ZnAgAu2 (R-3m, #166), (10-10) surface, 8.4 Å film / DFT (PBEsol) (remark: doubtful: the cells may differ in a second way, such as a distortion that only some of them made, so their differences needn't come from the stated change) / work function 4.68 eV
TiPd2Sb (P4/mmm), As substituting for Sb, 1 in 8 / r2SCAN+SOC (remark: doubtful: it includes the strain energy of another functional's geometry) / substitution energy -0.06 eV
IrSn (P-3m1), Li substituting for Ir, 1 in 18 / HSE06 hybrid DFT / density of states within about 0.4 eV of the Fermi level 0.309 states/eV per atom
Ga3Hf12SiC8 (P31m, #157), close pair / MACE-MPA-0 (machine-learned potential) / interaction energy of the pair (negative for attraction) -0.661 eV
CoTeMoO6 (P21212, #18) / r2SCAN-L (remark: not the ground state; doubtful: it includes the strain energy of another functional's geometry) / energy of formation -1.52 eV per atom
ordered Cs0.25K0.75NaSe0.5Te0.5 (I4mm, #107) / rev-vdW-DF2 (remark: doubtful: it includes the strain energy of another functional's geometry) / energy of formation -1.07 eV per atom
PtFeTa4 (P4/mcc, #124) / EAM (force field) / elastic constant C44 58.68 GPa / Poisson's ratio (Hill average) 0.359 / longitudinal speed of sound in a polycrystal 3.750 km/s / transverse speed of sound in a polycrystal 1.757 km/s / elastic Debye temperature 230.4 K
PtCu5Zn6 (Immm) / r2SCAN meta-GGA (remark: doubtful: it relaxed to a cell whose proportions differ from the given one's by over 8%) / density of states within about 0.4 eV of the Fermi level 0.258 states/eV per atom
La3Cu4Al4 (I-42m), Ag substituting for Cu, 1 in 12 / HSE06 hybrid DFT / substitution energy 0.05 eV
Mn5Fe2 (C2/c), (001) surface, 6.2 Å film / DFT (PBEsol) (remark: doubtful) / surface energy 3.66 J/m²
Pd2NiGe4 (R-3m), (10-11) surface, 9.9 Å film / HSE06 hybrid DFT / theoretical band gap 0.00 eV
Hf2ScSi2 (P4/mbm, #127) / MACE-MPA-0 (machine-learned potential) / bulk modulus 119 GPa
InSiTe3 (P-31m, #162), Te-site Mo (Mo_Te), 1 in 18 / DFT-LDA (remark: doubtful: it includes the strain energy of another functional's geometry) / substitution energy 3.32 eV
InTi3O (Cmcm, #63), neutral Ti vacancy (V_Ti) (15-fold site), 30-atom cell, from the pure elements / r2SCAN+D3(BJ)-ATM / defect formation energy 2.02 eV
Ni5Pt4Fe3 (P-4m2, #115), neutral C in an interstitial position (C_i), 48-atom cell, from the pure elements / DFT (PBEsol) / defect formation energy 1.20 eV
Sn2Pb3SSe4 (I4/mmm, #139), neutral Pb vacancy (V_Pb) (next to 4 S and 2 Se), 30-atom cell, from the pure elements / vdW-DF-cx (remark: doubtful: it includes the strain energy of another functional's geometry) / defect formation energy 2.03 eV
TiSe2 (Fd-3m, #227) / DFT (PBEsol) / volume 21.1 Å³ per atom [lab value: TiSe2 (P-3m1): volume = 21.60 Å³/atom (diffraction)]
PdSrF6 (R-3m, #166), (11-20) surface, 10.9 Å film / SevenNet-l3i5 (machine-learned potential) / surface energy 0.15 J/m²
Ga4N3P (R3m), (11-20) surface, 5.0 Å film / r2SCAN+SOC / ionization potential 5.33 eV
SnZrS2Te2, S-site Sb (Sb_S) (next to 2 Sn and 1 Zr) in a sheet, 1 in 12 / SOGGA / substitution energy 1.85 eV
Sc3NiCu2 (Cmmm) / r2SCAN+rVV10 / volume 16.3 Å³ per atom
ordered Mg0.5Zn0.5S0.75Te0.25 (P3m1, #156), neutral Mg vacancy (V_Mg) (next to 1 S and 3 Te), 32-atom cell / HSE06 hybrid DFT (remark: doubtful) / theoretical widest gap near the Fermi level 0.913 eV / net spin moment of the cell 0.500 μB / largest spin moment on one atom 0.138 μB
SnV, slab cut parallel to the (10-11) plane, about 8 Å thick, with In for the outermost Sn / r2SCAN meta-GGA (remark: doubtful) / work function 3.75 eV
Al4PtCoRu2 (Cmmm, #65), neutral Al on the Ru site (Al_Ru), 32-atom cell / r2SCAN meta-GGA (remark: doubtful: the result may have an error that comes from the set-up or the analysis) / mean outward shift of the defect site's first shell of neighbours 0.030 Å